First-principles data

The point defect Bi_Te in magnesium telluride (No. 166) (site fraction 1/14) was studied in MS-B86bl, where its calculated largest spacing between adjacent energy levels near the Fermi level equals 1.721 eV and its calculated energy separation between the highest filled and lowest empty states equals 0.366 eV. When undoped MgTe (zincblende, F-43m) is measured, the band gap is 3.4 eV (direct, low temperature).

Within HSE, the (112̄0) RbMgSbBr₆ surface (No. 149) (slab thickness = 10.6 Å) is found to have a calculated band gap E_g of 3.64 eV.

the (001) YNi₄As₂ surface (No. 136) (slab thickness = 3.7 Å) was studied in GGA-PBEsol, where its density of states within about 0.2 eV of the Fermi energy equals 0.850 states/eV per atom.

Within r²SCAN, the point defect V_Rh (q = 0) in RhPtAl₂ (No. 65) (calculated in a cell of 32 atoms) is found to have an average outward displacement of the defect's nearest neighbors of -0.032 Å and a maximum host-atom displacement of 0.072 Å.

the (100) Ga₄AlSb₅ surface (No. 119) (slab thickness = 8.7 Å) was studied in LDA, where its E_vac − E_CBM equals 4.22 eV.

Within HSE, the (010) Cd₄HgS₅ surface (No. 44) (slab thickness = 10.3 Å) is found to have a mean distance to the closest neighbouring atom of 2.505 Å, a film thickness measured between the outermost atomic centers of 8.596 Å and a minimum interatomic distance of 2.462 Å.

HfPo (No. 225) was studied in PET-MAD-S 1.6 (machine-learned potential), where its mean atomic volume equals 27.2 Å^3/atom. Experimentally, HfPo (P63/mmc) has a volume of 23.95 Å³/atom (diffraction).

The point defect Sb_As in Be₂Si₂P₃As (No. 5) (site fraction 1/6) was studied in PET-OMAD-S+D3(BJ) (machine-learned potential), where its energy of substitution equals 0.91 eV.

Within GGA-PBEsol, Sc₂CuSe (No. 63) is found to have an incompressibility of 91 GPa.

Within GGA-PBEsol, the (100) surface of Na3GaI4 (I4/mmm) (16.0 Å film) is found to have an E_vac − E_CBM of 2.55 eV.

A 2D form of FeWO₄Cl (No. 129) (1-layer-thick film) was studied in TASK (remark: not the ground state), where its maximum local spin moment equals 4.188 μB.

Within r²SCAN, Ru₂PtNiAl₄ (No. 166) is found to have a density of states within about 0.2 eV of the Fermi energy of 0.367 states/eV per atom.

Within SevenNet-0+D3(BJ) (machine-learned potential), LaTlI (No. 164) is found to have a second-order elastic constant C44 of 11.91 GPa and a Poisson's ratio (Voigt–Reuss–Hill average) of 0.361.

the (101) LaAu₂Ag₂ surface (No. 139) (slab thickness = 11.5 Å) was studied in r²SCAN, where its density of states within about 0.2 eV of the Fermi energy equals 0.438 states/eV per atom.

Mg₂Ga (No. 155) was studied in HSE (remark: doubtful: it includes the strain energy of another functional's geometry), where its E_form equals -0.05 eV/atom. When Mg2Ga (P-62c) is measured, the formation enthalpy is -35.1 kJ/mol (referred to solid Mg and solid Ga).

Sc5Ru4Rh (P4/mmm) was studied in GGA-PBEsol, where its density of states within about 0.4 eV of the Fermi energy equals 0.785 states/eV per atom.

The point defect As_Al (next to 9 Al and 3 Mo) in MoAl₅ (No. 167) (site fraction 1/40) was studied in GGA-PBEsol, where its density of states within about 0.4 eV of the Fermi energy equals 0.289 states/eV per atom.

Y2RuF2 (I4/mmm) was studied in PET-MAD-S 1.6 (machine-learned potential) (remark: without LO-TO splitting), where its top zone-centre optical mode equals 415 cm^-1.

Within r2SCAN+SOC, the point defect Ca_Pt (q = 0) in Ca₃Pt₂Ga₉ (No. 12) (calculated in a cell of 28 atoms) is found to have a density of states within about 0.4 eV of the Fermi energy of 0.249 states/eV per atom.

Within r²SCAN, the (112̄0) YScCSe surface (No. 160) (slab thickness = 8.9 Å) is found to have a surface energy γ of 1.35 J m⁻².

Within GGA-PBEsol, the (010) YHf₅N₆ surface (No. 12) (slab thickness = 9.6 Å) is found to have a density of states within about 0.2 eV of the Fermi energy of 0.393 states/eV per atom.

Co₁₆Al₁₅W (No. 225) was studied in GGA-PBEsol, where its density of states within about 0.4 eV of the Fermi energy equals 0.595 states/eV per atom, its spin polarization near the Fermi level equals 16.06 % and its maximum local spin moment equals 0.231 μB.

the (010) Cu₂AsSe₂S surface (No. 36) (slab thickness = 11.0 Å) was studied in GGA-PBEsol, where its work function equals 5.42 eV.

Within r²SCAN, the (010) In₃Se₂S₂ surface (No. 12) (slab thickness = 3.9 Å) is found to have a surface energy γ of 0.34 J m⁻².